Simulation summary

We ran MACE-MPA-0+D3(BJ) (machine-learned potential) on AsNO2F6 (C2/m) (pressure: 1 GPa) and found that its V/N is 13.3 Å³/atom.

We ran HLE16 on Sr3Sc4O9 (R3) and found that its electron band mass is 1.57 m₀.

We ran WC on Pd4Cu3Sn2 (C2/m) and found that its density of states within about 0.2 eV of the Fermi energy is 0.286 states/eV per atom.

When HfZr2Ni4Ge4 (Immm) is calculated with r2SCAN, the density of states within about 0.4 eV of the Fermi energy is 0.404 states/eV per atom.

When CsScSe2 (Immm) (at 8 GPa) is calculated with rMS-RPBEl, the median energy of optical transitions is 5.457 eV.

We ran PBEsol+DMFT on gamma-Nb4N3 (under uniaxial strain of +1.5% in the [110] direction, other dimensions fixed) and found that its maximum dynamically screened moment of a d shell in the paramagnetic state is 0.059 Bohr magnetons, its largest instantaneous d-electron local moment is 1.631 Bohr magnetons and its quasiparticle mass enhancement factor m*/m_b is 1.106.

When AuPtRh2Mg4 (R-3m) is calculated with MS2, the calculated E_g is 0.00 eV.

We ran SevenNet-0 (machine-learned potential) on RbYO2 (R-3m) (+1.12% shear strain between [11-20] and [1-100]) and found that its E_strained − E_unstrained is 0.377 meV atom⁻¹ and its shear stress is 0.612 GPa.

When UAsTe (I4/mmm) is calculated with HSE06, the density of states within about 0.2 eV of the Fermi energy is 0.442 states/eV per atom, the spin polarisation in the vicinity of the Fermi level is 69.46 % and the maximum atom-resolved spin moment is 2.370 Bohr magnetons. As measured, it has an ordered moment of 1.6 μB (UGeTe type, for U).

When Cu3BaO4 (Pm-3n) is calculated with BEEF-vdW (remark: doubtful: it includes the strain energy of another functional's geometry), the formation enthalpy is -0.97 eV per atom.

We ran HSEsol on Na2ScInCl6 (R3) (+2.25% uniaxial strain along [1-100]) and found that its calculated minimum direct band gap is 3.676 eV.

When IrCaO3 (P6_322) (pressure: 2 GPa) is calculated with LDA, the V/N is 12.8 Å³/atom. Experimentally, IrCaO3 (Cmcm) at ambient pressure has a volume of 11.29 Å³/atom (2 K, diffraction).

We ran PBEsol on GaMn4C2As (P-6m2) and found that its reflectance (589 nm) is 51.93 %, its refractive index n (λ = 589 nm) is 3.656, its refractive index n (λ = 193 nm) is 1.505 and its extinction coefficient at 193 nm is 2.639.

When Pd2MoTi3 (P-3m1) (pressure: 16 GPa) is calculated with PBEsol, the V/N is 14.0 Å³/atom.

We ran SevenNet-0 (machine-learned potential) on Cs2NaP (P63/mmc) and found that its V/N is 37.9 Å³/atom.

When In5AlP4Sb2 (Cm) (+0.5% uniaxial strain along [010]) is calculated with PBEsol, the calculated E_g is 0.00 eV.